First-principles data

GFN1-xTB (tight binding) gives Sn2GeSi in No. 5 an average volume per atom of 27.5 Å^3/atom. DFT-HSE06 gives Bi2Se3 in P21/m an average volume per atom of 32.5 Å^3/atom. In experiments on Bi2Se3 (R-3m), the volume is 28.38 Å³/atom (diffraction). DFT-PBEsol predicts that SnPb3Se4 in No. 166 (-1% (0001) biaxial strain) has an average volume per atom of 27.6 Å^3/atom. MACE-MPA-0 (machine-learned potential) gives Sn3Ge8C in No. 156 an average volume per atom of 24.4 Å^3/atom. DFT-PBEsol gives Pb5Se4Te in No. 12 (+0.75% [001] uniaxial strain) an average volume per atom of 29.4 Å^3/atom. DFT-r2SCAN predicts that Ga3InP3Sb in No. 156 has an average volume per atom of 23.7 Å^3/atom. r2SCAN+SOC predicts that PdRuP in No. 216 has an average volume per atom of 14.3 Å^3/atom. r2SCAN-L gives Al2O3 in R-3 an average volume per atom of 8.9 Å^3/atom. Experimentally, Al2O3 (R-3c) has a volume of 8.48 Å³/atom (diffraction). r2SCAN50+SOC gives MgZn2CdS2Se2 in Pm an average volume per atom of 23.1 Å^3/atom. DFT-r2SCAN gives AlInPAs in No. 25 an average volume per atom of 24.2 Å^3/atom. DFT-r2SCAN predicts that SnGeP2 in No. 122 has an average volume per atom of 22.8 Å^3/atom. DFT (LDA) gives δ-TiN an average volume per atom of 9.1 Å^3/atom. Measurements on TiN (Fm-3m) find a volume of 9.49 Å³/atom (diffraction). DFT-PBEsol predicts that EuAg3Ga in I4mm has an average volume per atom of 20.6 Å^3/atom. SOGGA gives HfZr2Zn3 in P4/mmm an average volume per atom of 17.5 Å^3/atom. GAM predicts that Ni2CoPt6Cd3 in No. 12 has an average volume per atom of 16.0 Å^3/atom. DFT-r2SCAN gives AuK5I3Br in No. 8 an average volume per atom of 41.4 Å^3/atom. revTPSS gives GaCo2Ge in No. 225 an average volume per atom of 11.6 Å^3/atom. SevenNet-0 (machine-learned potential) predicts that Ga2BeSiN4 in No. 121 has an average volume per atom of 10.0 Å^3/atom. mBEEF gives SnTi4MgC2 in No. 187 an average volume per atom of 15.0 Å^3/atom. DFT-HSE06 predicts that Al4CuAg in No. 124 has an average volume per atom of 16.2 Å^3/atom. vdW-DF2 gives ZnAgPt2 in No. 123 (at 6 GPa) an average volume per atom of 16.6 Å^3/atom. SOGGA gives In5As3O3 in No. 25 an average volume per atom of 25.1 Å^3/atom. DFT-PBEsol gives AlGa3N2P2 in No. 156 (-0.75% [11-20] uniaxial strain) an average volume per atom of 15.4 Å^3/atom. DFT-r2SCAN predicts that Zn2CdMgO4 in No. 156 has an average volume per atom of 12.8 Å^3/atom.